In experiments on SiC (cubic, F-43m) at ambient pressure, the smallest direct gap is 6.0 eV (300 K). According to AK13, carborundum [No. 44] (at 8 GPa) has a calculated smallest direct gap of 2.497 eV.
According to GGA-PBEsol, Li2InGaSe4 [No. 121] has a calculated smallest direct gap of 1.253 eV.
At the DD-r2SCANH level, RbPbTlBr6 [No. 149] (-0.75% biaxial strain in the (11-20) plane) shows a calculated smallest direct gap of 3.595 eV.
According to MGGAC, CaClI [C2/m] has a calculated smallest direct gap of 5.243 eV.
According to evGW0@r2SCAN, NaLaTiO4 [No. 129] has a calculated smallest direct gap of 5.355 eV.
Measurements on Ba2BiNbO6 (double perovskite, R-3) find a smallest direct gap of 3.24 eV (film, UV-vis transmission and reflection). According to revM06, Ba2BiNbO6 [No. 12] has a calculated smallest direct gap of 5.007 eV.
At the r²SCAN level, LiBaBi [No. 194] shows a calculated smallest direct gap of 1.076 eV.
At the HISS level, Cs2PtCl2Br2 [No. 25] (-2% biaxial strain in the (001) plane) shows a calculated smallest direct gap of 4.105 eV, an energy relative to the unstrained cell of 2.348 meV/atom and a mean in-plane stress, positive in tension of -0.485 GPa.
When unstrained Mo0.5W0.5S2 (alloy, 2H, P63/mmc) is measured, the smallest direct gap is 1.94 eV (80 K, reflectance spectroscopy). At the r2SCAN+D3(BJ) level, WMoS4 [P-6m2] (-2% uniaxial strain along [11-20]) shows a calculated smallest direct gap of 1.674 eV.
When unstrained CdSe (P63mc) is measured, the band gap is 1.74 eV (300 K). According to GGA-PBEsol, cadmium(II) selenide [No. 160] (-3% uniaxial strain along [1-100], other dimensions held) has a calculated smallest direct gap of 0.501 eV.
According to optB86b-vdW, ZnCd3Te4 [Pmm2] has a calculated smallest direct gap of 0.631 eV.
When unstrained Sc2S3 (Fddd) is measured, the band gap is 2.8 eV. According to RS-DDH, discandium trisulfide [No. 167] (+1.6% biaxial strain in the (11-20) plane, other dimensions held) has a calculated smallest direct gap of 2.792 eV.
At the PBE0 level, Zr2TiPt3GeSi2 [No. 44] (+1.5% shear strain between [010] and [001]) shows a calculated smallest direct gap of 2.562 eV.
At the HSE level, AgAuCuNbTe4 [No. 16] shows a calculated smallest direct gap of 1.870 eV and a hole mass (harmonic mean over directions) of 0.447 m_e.
According to HSE, CdIn2SnO6 [R3] (+3% uniaxial strain along [1-100], other dimensions held) has a calculated smallest direct gap of 2.413 eV.
According to HSE06+D3(BJ), Al4TeSeS2 [No. 160] (at 2 GPa) has a calculated smallest direct gap of 2.073 eV.
At the HSE level, CdHgZn2Te4 [Cm] (+2% uniaxial strain along [100]) shows a calculated smallest direct gap of 1.161 eV, an energy relative to the unstrained cell of 2.446 meV/atom and a uniaxial stress, positive in tension of 1.227 GPa.
At the DD-r2SCANH level, LiScAlBiO6 [No. 146] (-1.5% uniaxial strain along [1-100]) shows a calculated smallest direct gap of 3.555 eV.
At the HSE level, MgCdPt2O6 [No. 146] (on the lattice of MgZnPt2O6) shows a calculated smallest direct gap of 2.636 eV.
At the r2SCANh level, Cu2ZnSnS2Te2 [No. 42] shows a calculated smallest direct gap of 0.432 eV.
At the GGA-PBEsol level, BeHg3S4 [I-42m] (+1% biaxial strain in the (001) plane, other dimensions held) shows a calculated smallest direct gap of 0.402 eV.
According to HSE, Ga3AlSbP3 [No. 6] (on the lattice of Ga3AlSbAs3) has a calculated smallest direct gap of 0.798 eV.
Experiment gives In5P3As2 (alloy, F-43m) a band gap of 0.93 eV (film, 4 K, photoluminescence). At the GGA-PBEsol level, In5P3As2 [I-4m2] shows a calculated smallest direct gap of 0.156 eV.
At the GGA-PBEsol level, B4PAsSb2 [No. 160] (+1% uniaxial strain along [11-20]) shows a calculated smallest direct gap of 1.137 eV.